DFT results

formula & symmetry & system & method & remark & result & lab value \\
\hline
rhombohedral ordered Cd$_{0.5}$Hg$_{0.5}$S$_{0.5}$Se$_{0.5}$ & R3m & - & optB88-vdW & - & volume per atom 28.3 Å³/atom & - \\
orthorhombic VMo$_{3}$Se$_{8}$ & Pmm2 & shear strain of +3% between the [001] and [010] directions & PBE+D3(BJ) & - & electronic DOS in a window of about ±0.4 eV centered on the Fermi energy 0.284 states/eV per atom; strain energy 1.135 meV atom⁻¹; shearing stress 0.591 GPa & - \\
tetragonal NbRuPb$_{2}$O$_{6}$ & I4/m & - & DFT (LDA) & - & net magnetic moment μ 0.09 μB/atom & - \\
monoclinic ordered Ta$_{0.25}$Nb$_{0.75}$C & C2/m & - & MACE-MPA-0 (machine-learned potential) & - & bulk modulus K 347 GPa & - \\
iron(II) selenide & - & two-dimensional structure & DFT (LDA) & doubtful & electronic DOS in a window of about ±0.2 eV centered on the Fermi energy 0.707 states/eV per atom & - \\
trigonal Ga$_{3}$PAsSb & P3m1 & - & DFT-PBE & - & bulk modulus K 57 GPa & - \\
trigonal sulphur & P3$_{2}$21 & - & PET-OMat-S (machine-learned potential) & - & volume per atom 34.3 Å³/atom & S (Fddd): volume = 26.15 Å³/atom (293 K, diffraction) \\
tetragonal aluminium phosphate & I$\bar{4}$ & (001) biaxial strain, ε = -0.75% & DFT (LDA) & - & electron effective mass m* 0.56 m_e & - \\
HfGeSi2O8 & C2/m & - & DFT-PBEsol & - & static k value 18.0 & - \\
trigonal Co$_{2}$RuMo$_{3}$Si$_{3}$ & P3m1 & - & PET-OMat-S (machine-learned potential) & - & formation energy -0.07 eV per atom & - \\
tetragonal ScBN$_{2}$ & P4/mmm & - & MACE-MPA-0 (machine-learned potential) & - & volume per atom 9.2 Å³/atom & - \\
monoclinic IrMo$_{2}$ZrSi$_{4}$ & Pm & - & PET-OMat-S (machine-learned potential) & - & formation energy -0.41 eV per atom & - \\